Simulation summary

- Dy3Er3Pb2B2 [No. 38]: Meep, on r2SCAN wire grid polarizer contrast ratio at 365 nm 23.9 dB, transmission of the wire grid at 365 nm 65 %
- Mg2Ni3O8 [No. 12]: perturbation theory (r2SCAN+U) electronic relative permittivity εel provided to AMSET 7.5
- O3-nickel dioxide: r2SCAN+U calculated density 4.89 g/cm³, formation energy with respect to competing phases 144 meV per atom
- BaAlGe3 [No. 107], spin-orbit: if heavy: isotropic Eliashberg theory in r2SCAN Tc (iso. Eliashberg, r2SCAN, incl. any SOC correction) 1.7 K
- ordered Sr0.25Ca0.75Sb [No. 189]: r²SCAN heat of formation -1.11 eV atom⁻¹
- (120) Ir4ZnGa2Ge3 surface [No. 18]: r²SCAN specific surface energy 1.72 J m-2
- (201) Ni3MnO4 surface [No. 65]: r2SCAN+U specific surface energy 1.01 J m-2
- NbW3C3N [No. 25]: r²SCAN calculated density 13.69 g/cm³, formation energy with respect to competing phases 34 meV per atom, cohesive energy 7.68 eV atom⁻¹, DOS at the Fermi level 0.13 per eV per atom
- (112) BaZn2O3 surface [No. 71]: r²SCAN specific surface energy 0.93 J m-2
- PN3H6F2 [No. 155]: r2SCAN+rVV10 V/N 9.0 Å³ per atom
- CaThSe2 [R-3m]: r²SCAN shear modulus 36 GPa, Young's modulus of elasticity 93 GPa
- dimorphite (As4S3) [Pnma], temperature: 600, bands: hse06, doping: 21: Boltzmann transport with scattering in proportion to the density of states (r2SCAN's bands fitted to HSE06's, with spin-orbit coupling) thermopower at 600 K for electron doping of 10²¹ cm⁻³ in the DOS scattering model -69 μV/K, thermopower at 600 K for hole doping of 10²¹ cm⁻³ in the DOS scattering model 178 μV/K
- CsSn3SiB7N7F11 [P1]: HSEsol calculated minimum direct band gap 5.23 eV, calculated band gap including spin-orbit coupling 5.20 eV, calculated density 3.29 g/cm³, formation energy with respect to competing phases 30 meV per atom
- Mg7NiO8 [No. 129]: r2SCAN+U calculated density 3.99 g/cm³, formation energy with respect to competing phases 5 meV per atom
- Cs2MgTiMo4O16 [No. 2]: r²SCAN calculated density 3.60 g/cm³, formation energy with respect to competing phases -3 meV per atom, cohesive energy 5.59 eV atom⁻¹
- Tb2Au2In [P4/mbm]: r²SCAN Drude plasma frequency calculated with r2SCAN 3.84 eV, 300 K resistivity of 8-nm-wide square nanowires calculated with the r²SCAN functional 39.0 μΩ-cm, Ziman resistivity ρe-ph at T = 77 K (r²SCAN) 12.17 μΩ-cm, τ_Drude (300 K, r2SCAN) 6.2 fs, phonon-limited temperature coefficient of resistivity α (r2SCAN, 300 K) 0.340 % per K, resistivity anisotropy ρ_max/ρ_min 2.40
- Ge2AsSe2 [No. 160]: r2SCAN+rVV10 calculated density 5.46 g/cm³, cohesive energy 3.46 eV atom⁻¹, DOS at the Fermi level 0.024 per eV per atom [experiment: Ge2AsSe2 (amorphous): density 4.59 g/cm³]
- brownmillerite-type dicalcium aluminate: r²SCAN V/N 11.3 Å³ per atom
- LiMg2Ni4AlO8 [No. 139]: r2SCAN+U heat of formation -2.15 eV atom⁻¹
- orthorhombic palladium diselenide: r2SCAN+rVV10 heat of formation -0.31 eV atom⁻¹
- Al2H3F3 [P1], (011) surface: r²SCAN (remark: may be polar) specific surface energy 1.89 J m-2
- MnRuAl3 [No. 99]: r²SCAN K0 144 GPa
- (10-14) GdLuO3 surface [No. 161]: r²SCAN specific surface energy 1.51 J m-2
- MgSnN2 [P-4m2], temperature: 300: GGA-PBEsol c-axis lattice thermal conductivity at 300 K (BTE, PBEsol) 49.89 W/(m·K)
- SrCa3Bi2O2 [No. 42]: rev-vdW-DF2 calculated bandgap 0.00 eV
- LaInBiAs [No. 11]: r2SCAN+rVV10 calculated bandgap 0.00 eV
- β-selenium dioxide [No. 26]: r2SCAN+rVV10 V/N 13.9 Å³ per atom [experiment: SeO2 (P42/mbc): volume 14.58 Å³/atom (139 K, diffraction)]
- Mg4InGa3Sb4Se4 [Pm]: r2SCAN+rVV10 V/N 28.3 Å³ per atom
- LaIrB [P21/c]: GGA-PBEsol calculated density 10.14 g/cm³, formation energy with respect to competing phases 23 meV per atom, DOS at the Fermi level 0.29 per eV per atom
- Y4Sb3Te5 [No. 111]: r2SCAN+rVV10 heat of formation -1.33 eV atom⁻¹
- VOF3 [R-3]: r²SCAN V/N 15.3 Å³ per atom [experiment: VOF3 (P21/c): volume 13.02 Å³/atom (183 K, diffraction)]
- PbGeS2 [No. 14], temperature: 600, bands: hse06, carriers: electrons, doping: 19: strained cells' stresses (r2SCAN+rVV10) longitudinal elastic constant supplied to AMSET 64 GPa